DFT results

We ran DFT-HSE06 on monoclinic Ni3AlAg2Cu9 (Cm, monoclinic) (remark: doubtful: it includes the strain energy of another functional's geometry) and found that its energy relative to the composition-weighted average of NiAgCu3 and NiAlCu3 in their R3m forms is -23.50 meV/atom. We ran optB88-vdW on selenium on the arsenic site in trigonal InB2P2As (P3m1, trigonal) (1 out of 4) and found that its average DOS within approximately ±0.4 eV of the Fermi level is 0.201 states/eV per atom. When orthorhombic Zr5FePt2 (Pbam, orthorhombic) is calculated with HISS, the computed band gap is 0.00 eV. When monoclinic lanthanum monosilicide (LaSi) (P2_1/m, monoclinic) is calculated with HSE03, the V/N is 25.7 Å3/atom. Experiment gives LaSi (Pnma) a volume of 25.16 Å³/atom (diffraction). We ran TM on a neutral native arsenic interstitial in monoclinic Ga7P3As3Sb (Cm, monoclinic) (vs. pure elements, 42 atoms/cell) (remark: doubtful: it includes the strain energy of another functional's geometry) and found that its E_f is 2.34 eV. We ran DFT-PBEsol on a neutral phosphorus-site vacancy (site 3 of 4) in monoclinic ordered AlP0.8Sb0.2 (Cm, monoclinic) (30-atom simulation cell) (remark: doubtful: it relaxed to a cell whose proportions differ from the given one's by over 8%) and found that its average DOS within approximately ±0.4 eV of the Fermi level is 0.173 states/eV per atom. We ran MS-B86bl on HfZr2Ti3Sn3 (Amm2) and found that its average DOS within approximately ±0.4 eV of the Fermi level is 0.714 states/eV per atom and its energy relative to the composition-weighted average of ZrTiSn and HfTiSn in their P-62m forms is 0.663 meV/atom. We ran HISS on the (0 0 1) face of monoclinic gadolinium disulfide (GdS2) (P2_1/c, monoclinic) (film thickness 3.9 Å) and found that its maximum spin magnetic moment on a single atom is 7.004 μ_B. We ran DFT-PBEsol on Ti4Mo3Al9 (P4/mmm) and found that its average DOS within approximately ±0.4 eV of the Fermi level is 0.648 states/eV per atom. When a neutral Al vacancy in Ti6Al2N (Fm-3m) (36-atom cell) is calculated with DFT-r2SCAN, the average DOS within approximately ±0.4 eV of the Fermi level is 1.028 states/eV per atom. When a neutral titanium-site vacancy (site 3 of 3) in triclinic ordered Hf0.5Ti2.5N2 (P-1, triclinic) (30-atom simulation cell) is calculated with TASK, the average DOS within approximately ±0.4 eV of the Fermi level is 0.483 states/eV per atom. We ran PET-MAD-S 1.6 (machine-learned potential) on rhombohedral Ca4Ga2Al (0001) (R-3m, rhombohedral) (film thickness 16.7 Å) and found that its surface energy per unit area is 0.52 J/m². We ran DFT-r2SCAN on monoclinic ordered PbS0.75Se0.25 (0 1 0) (P2_1/m, monoclinic) (film thickness 10.5 Å) and found that its surface energy per unit area is 0.42 J/m². We ran vdW-DF-cx on Sb substituting for P in BSi2P (I-42d) (1 in 16) (remark: doubtful: it includes the strain energy of another functional's geometry) and found that its substitution energy E_sub is 1.90 eV. When bismuth on the germanium site (site 1 of 3) in tetragonal Ba2MgAu3Ge4 (P-4m2, tetragonal) (1 out of 16) is calculated with SOGGA (remark: doubtful: it includes the strain energy of another functional's geometry), the substitution energy E_sub is 0.44 eV. When triclinic CuAgCdGeSe2Te2 (P1, triclinic) is calculated with PET-MAD-S 1.6+D3(BJ) (machine-learned potential), the energy relative to the composition-weighted average of Ag2CdGeSe2Te2 and Cu2CdGeSe2Te2 in their C2 forms is -0.286 meV/atom. When tetragonal RaSr2F6 (1 0 0) (I4/mmm, tetragonal) (film thickness 4.2 Å) is calculated with DFT-HSE06, the average nearest-neighbour interatomic distance is 2.422 Å, the vertical distance between the film's topmost and bottommost nuclei is 2.955 Å and the shortest interatomic distance d_min is 2.348 Å. When ScAuAg (I4mm) is calculated with DFT-HSE06, the computed band gap is 0.00 eV. When the (10-10) surface of Sc3RhCu2 (P-3m1) (11.8 Å film) is calculated with SevenNet-l3i5 (machine-learned potential), the surface energy per unit area is 1.11 J/m². We ran HISS+SOC on the (001) surface of MgBi2O6 (P42/mnm) (14.7 Å film) and found that its CBM depth below vacuum is 6.05 eV. When rhombohedral Ca4La (11-20) (R-3m, rhombohedral) (film thickness 7.6 Å) is calculated with DFT-r2SCAN, the workfunction is 2.79 eV. We ran DFT (LDA) on tantalum on the molybdenum site in rhombohedral MoAgCl6 (R-3, rhombohedral) (1 out of 4) and found that its average DOS within approximately ±0.4 eV of the Fermi level is 0.450 states/eV per atom, its spin polarization near the Fermi level is 51.75 %, its total magnetic moment per cell is 2.985 μ_B and its maximum spin magnetic moment on a single atom is 0.765 μ_B. When rhombohedral ordered PbSnSe0.5Te1.5 (10-10) (R-3m, rhombohedral) (film thickness 5.1 Å) is calculated with DFT-PBEsol, the CBM depth below vacuum is 4.15 eV. When tetragonal CuIrIn4 (P4/mmm, tetragonal) is calculated with DFT-r2SCAN, the average DOS within approximately ±0.4 eV of the Fermi level is 0.396 states/eV per atom. We ran DFT-PBEsol on a neutral Mo vacancy (site 3 of 5) in WMo14Al (P4/mmm) (32-atom cell, from the pure elements) and found that its E_f is 3.71 eV. We ran DFT-PBEsol on monoclinic Ag3Sn4 (C2/m, monoclinic) and found that its computed band gap is 0.00 eV. We ran DFT-PBEsol on tetragonal Mg2PdSn2 (0 0 1) (I4_1/amd, tetragonal) (film thickness 19.6 Å) and found that its surface energy per unit area is 0.78 J/m². We ran DFT-r2SCAN on S substituting for Se (site 2 of 3) in SnPSe3 (P21/c) (1 in 24) and found that its lattice parameter a is 7.188 Å, its unit-cell parameter b is 7.732 Å, its length of lattice vector c is 12.12 Å, its d_avg (doped site to nearest atom) is 2.014 Å and its per-atom volume change ΔV/V_0 is -0.288 %. We ran DFT-PBEsol on a neutral cobalt-site vacancy in hexagonal Mo2Ru3Co3 (P-6m2, hexagonal) (vs. pure elements, 24 atoms/cell) (remark: doubtful: the cells may be in different spin or electronic states, so their differences needn't come from the stated change) and found that its E_f is 2.52 eV. When tellurium on the iodine site in a sheet of Ca2MnI6 (1 out of 24) is calculated with DFT-r2SCAN, the total magnetic moment per cell is 19 μ_B and the maximum spin magnetic moment on a single atom is 4.662 μ_B. We ran DFT-PBEsol on orthorhombic RuNi4 (Immm, orthorhombic) and found that its computed band gap is 0.00 eV. When monoclinic Hf2Nb2CN3 (1 1 0) (P2/m, monoclinic) (film thickness 13.3 Å) is calculated with DFT-PBEsol, the average DOS within approximately ±0.2 eV of the Fermi level is 0.369 states/eV per atom.